DFT results

Ti2MnO4 [I41/a] was studied in r2SCAN+U, where its compression modulus equals 163 GPa. GdSb [Fm-3m] was studied in r2SCAN+rVV10, where its compression modulus equals 63 GPa. Within r²SCAN, Y4SrO6 [Cmcm] is found to have a compression modulus of 135 GPa. Within r²SCAN, Hg3La2O6 [R-3c] is found to have a compression modulus of 63 GPa. Within r²SCAN, aluminate sodalite Al6Sr4O12S is found to have a compression modulus of 89 GPa. SnGaLiSe4 [I-4] was studied in r2SCAN+rVV10, where its compression modulus equals 29 GPa. Al2Mo3C [P4132] was studied in r2SCAN+rVV10, where its compression modulus equals 237 GPa. In the lab, it shows a bulk modulus of 222 GPa (give or take 15, at 293 K, by x-ray diffraction under pressure, on a polycrystal). SbTeSe [C2/m] was studied in r2SCAN+D4, where its compression modulus equals 24 GPa.